{"compound": "Co2KS2", "space_group": "I4/mmm", "method": "WC", "theoretical band gap [eV]": 0.00}
{"compound": "sodium monoxide", "space_group": "Pnma", "method": "LAK", "theoretical band gap [eV]": 2.77}
{"compound": "GeSiO4", "space_group": "I41md", "method": "QSGW", "theoretical band gap [eV]": 7.20}
{"compound": "Ga4SrBa", "space_group": "P2/m", "method": "r²SCAN", "theoretical band gap [eV]": 0.00}
{"compound": "ZnCd5MgTe7", "space_group": "R3m", "method": "GGA-PBEsol", "theoretical band gap [eV]": 0.76}
{"compound": "RuIr3Rh4Mn4Si4", "space_group": "P-43m", "method": "GGA-PBEsol", "theoretical band gap [eV]": 0.00}
{"compound": "indium gallium zinc oxide", "space_group": "R3m", "system": "biaxially strained by +3% in the (11-20) plane, cell otherwise fixed", "experiment": "unstrained InGaZnO4 (R-3m): band gap 3.27 eV (powder, optical gap)", "method": "HSE", "theoretical band gap [eV]": 2.59}
{"compound": "Hf2MoSe3Te3", "space_group": "P3m1", "method": "HSE", "theoretical band gap [eV]": 0.00}